Calculated properties

r2SCAN+rVV10 predicts that the (001) surface of Bi2O2ICl (P4/nmm) has an ionization potential of 6.50 eV.
r²SCAN gives pyrite-type MgSe2 an electronic permittivity by r2SCAN of 6.43.
r2SCAN+U gives Li2CrO3 (No. 12) a shear modulus of 84 GPa and a Young's modulus of 205 GPa.
r2SCAN+rVV10 predicts that PtTe4 (No. 166) has a net magnetic moment of 0.00 μB per atom.
r²SCAN predicts that BaAgScTe3 (No. 63) (temperature: 300) has a lattice thermal conductivity in its best direction at 300 K by the Boltzmann equation in r2SCAN of 1.49 W/(m K), a mean lattice thermal conductivity with one isotope of each element at 300 K by the Boltzmann equation in r2SCAN of 1.03 W/(m K), a share of the heat-carrying phonons' scattering that is by four-phonon collisions at 300 K by the Boltzmann equation in r2SCAN of 12.5 %, a free path beyond which half of the heat is carried at 300 K by the Boltzmann equation in r2SCAN of 14.1 nm, a lattice thermal conductivity along a at 300 K by the Boltzmann equation in r2SCAN of 1.49 W/(m K) and a lattice thermal conductivity along b at 300 K by the Boltzmann equation in r2SCAN of 0.74 W/(m K).
HSE06 gives K2V3O8 (No. 18) a computed least direct gap of 3.07 eV, a density of 2.74 g/cm³ and an energy above competing phases of 20 meV/atom. As measured, K2V3O8 (P4bm) has an optical gap of 0.5 eV (in the basal plane, ab-plane reflectance with Kramers-Kronig analysis).
r²SCAN gives silver metasilicate (No. 19) a net magnetic moment of 0.00 μB per atom.
r²SCAN predicts that YCo3O6 (No. 15) has a bulk modulus of 171 GPa.